First-principles data

formula	symmetry	system	functional	result	experiment
cubic V4Ni4SnSi3	P-43m, cubic	[111] axis strained uniaxially by -2.4%	DFT-PBE	lattice constant a 5.569 Å; density 6.170 g/cm³; mean distance to the nearest neighbour 2.347 Å; shortest distance from V to its first shell of neighbours 2.252 Å; longest distance from V to its first shell of neighbours 2.483 Å; mean transverse strain 0.716 %	-
Na2CuLaCl6	Fm-3m	at 2 GPa	DFT-PBEsol	lattice constant a 10.14 Å; density 2.937 g/cm³; mean distance to the nearest neighbour 2.658 Å; mean distance from the Na site to its 12 nearest neighbours 3.588 Å	-
tetragonal TiVO4	I-4m2, tetragonal	-	DFT-PBE	lattice constant a 3.771 Å; lattice constant c 9.576 Å; density 3.970 g/cm³; mean distance to the nearest neighbour 1.929 Å; shortest distance from Ti to its first shell of neighbours 1.936 Å; longest distance from Ti to its first shell of neighbours 2.024 Å	-
monoclinic PdAu4	C2/m, monoclinic	biaxial ε_∥ = -1.5%, (010) plane	DFT-PBEsol	lattice constant a 9.290 Å; lattice constant b 2.974 Å; lattice constant c 6.850 Å; density 18.18 g/cm³; mean distance to the nearest neighbour 2.797 Å; shortest distance from Pd to its first shell of neighbours 2.809 Å	-
monoclinic Au3CuSn4	P2/m, monoclinic	[001] axis strained uniaxially by -1%	DFT-r2SCAN	lattice constant a 5.471 Å; lattice constant b 4.359 Å; lattice constant c 7.344 Å; density 10.71 g/cm³; mean distance to the nearest neighbour 2.745 Å; shortest distance from Sn to its first shell of neighbours 2.753 Å	-
trigonal Cd4S3Te	P3m1, trigonal	biaxial ε_∥ = -2.4%, (0001) plane	DFT-PBEsol	lattice constant a 4.133 Å; lattice constant c 14.19 Å; density 5.327 g/cm³; mean distance to the nearest neighbour 2.543 Å; shortest distance from Cd to its first shell of neighbours 2.495 Å; longest distance from Cd to its first shell of neighbours 2.793 Å	-
monoclinic SnSi3C2Ge2	Pm, monoclinic	-	DFT-PBE	lattice constant a 5.318 Å; lattice constant b 3.061 Å; lattice constant c 8.154 Å; density 4.754 g/cm³; mean distance to the nearest neighbour 2.088 Å; β of the conventional cell 101.6 °	-
WZ GaAs	-	[11-20] axis strained uniaxially by -2.25%	DFT (LDA)	lattice constant a 3.968 Å; lattice constant c 6.564 Å; density 5.449 g/cm³; mean distance to the nearest neighbour 2.419 Å; shortest distance from As to its first shell of neighbours 2.419 Å; longest distance from As to its first shell of neighbours 2.444 Å	unstrained GaAs (P63mc): a = 3.989, c = 6.564 Å (powder); unstrained GaAs (zincblende, F-43m): density = 5.32 g/cm³ (300 K)
Mg2CrMoO8	Amm2	-2.25% uniaxial strain along [100]	DFT-PBEsol	lattice constant a 6.219 Å; lattice constant b 5.643 Å; lattice constant c 8.490 Å; density 3.618 g/cm³; mean distance to the nearest neighbour 1.754 Å; shortest distance from O to its first shell of neighbours 1.615 Å	-
cubic Mg4V6WO16	I-43m, cubic	-	PBE+U	lattice constant a 9.408 Å	-
HfO2	P42/nmc	-	DFT-PBEsol	lattice constant a 3.566 Å; lattice constant c 5.147 Å; density 10.68 g/cm³; mean distance to the nearest neighbour 2.067 Å	HfO2 (tetragonal, P42/nmc): density = 10.01 g/cm³ (theoretical density)
orthorhombic Ir2Co3	Immm, orthorhombic	biaxial ε_∥ = -2.25%, (001) plane	DFT-PBE	lattice constant a 2.588 Å; lattice constant b 3.567 Å; lattice constant c 13.19 Å; density 15.31 g/cm³; mean distance to the nearest neighbour 2.483 Å; shortest distance from Co to its first shell of neighbours 2.399 Å	-
BaAg2SnSe4	I222	+3% uniaxial strain along [001]	DFT-PBE	lattice constant a 7.121 Å; lattice constant b 7.600 Å; lattice constant c 8.828 Å; density 5.475 g/cm³; mean distance to the nearest neighbour 2.679 Å; shortest distance from Ag to its first shell of neighbours 2.564 Å	BaAg2SnSe4 (I222): a = 7.116, b = 7.499, c = 8.337 Å (on the paper's own axes); unstrained BaAg2SnSe4 (orthorhombic, I222): density = 5.88 g/cm³ (calculated from X-ray cell)
BaPbZrNbO6	P4mm	-	DFT-PBE	lattice constant a 4.159 Å; lattice constant c 8.329 Å; density 7.201 g/cm³; mean distance to the nearest neighbour 2.228 Å	-
Y2O3	R-3c	at 2 GPa	DFT-PBEsol	lattice constant a 5.736 Å; lattice constant c 14.82 Å; density 5.327 g/cm³; mean distance to the nearest neighbour 2.214 Å; shortest distance from Y to another atom 2.214 Å	Y2O3 (cubic, Mn2O3 type, Ia-3) at ambient pressure: density = 5.01 g/cm³ (X-ray cell dimensions)
monoclinic BiSbSeTe2	P21/m, monoclinic	biaxial ε_∥ = +1.6%, (010) plane	PBE+D3(BJ)	lattice constant a 7.505 Å; lattice constant b 4.225 Å; lattice constant c 10.31 Å; density 6.967 g/cm³; mean distance to the nearest neighbour 2.902 Å; shortest distance from Sb to its first shell of neighbours 2.718 Å	-
BiInH6	I4/mmm	-	DFT-PBEsol	lattice constant a 5.651 Å; lattice constant c 8.002 Å; density 4.287 g/cm³; mean distance to the nearest neighbour 1.944 Å	-
moissanite-6H (SiC)	-	[0001] axis strained uniaxially by +1.5%	DFT-PBEsol	lattice constant a 3.080 Å; lattice constant c 15.38 Å; density 3.163 g/cm³; mean distance to the nearest neighbour 1.892 Å; shortest distance from C to its first shell of neighbours 1.892 Å; longest distance from C to its first shell of neighbours 1.919 Å	unstrained SiC (6H, P63mc): a = 3.09, c = 15.12 Å, density = 3.21 g/cm³ (calculated from cell, X-ray)
orthorhombic MgCuPCl	Pmm2, orthorhombic	[100] axis strained uniaxially by +0.75%	DFT-PBE	lattice constant a 3.522 Å; lattice constant b 4.267 Å; lattice constant c 6.105 Å; density 2.792 g/cm³; mean distance to the nearest neighbour 2.327 Å; shortest distance from P to its first shell of neighbours 2.209 Å	-
rhombohedral PbCd3Te4	R3m, rhombohedral	-	DFT-PBEsol	lattice constant a 4.612 Å; lattice constant c 48.07 Å; density 5.935 g/cm³; mean distance to the nearest neighbour 2.847 Å	-
rhombohedral InCrO3	R3c, rhombohedral	biaxial ε_∥ = -1%, (11-20) plane	DFT-PBE	lattice constant a 5.279 Å; lattice constant c 13.74 Å; density 6.397 g/cm³; mean distance to the nearest neighbour 2.012 Å; shortest distance from Cr to its first shell of neighbours 1.979 Å; longest distance from Cr to its first shell of neighbours 2.058 Å	-
monoclinic LiAgCo2O4	C2/m, monoclinic	-	DFT-PBEsol	lattice constant a 10.73 Å; lattice constant b 2.855 Å; lattice constant c 4.970 Å; density 6.592 g/cm³; mean distance to the nearest neighbour 1.995 Å; β of the conventional cell 100.9 °	-
orthorhombic KNiPO4	Pna21, orthorhombic	-	PBE+U	lattice constant a 8.721 Å; lattice constant b 9.374 Å; lattice constant c 4.987 Å	a = 8.64, b = 9.28, c = 4.93 Å (diffraction, on the paper's own axes)
Ga2AlB3N6	P-6	-	PBE+D3(BJ)	lattice constant a 4.916 Å; lattice constant c 6.801 Å; density 3.301 g/cm³; mean distance to the nearest neighbour 1.559 Å	-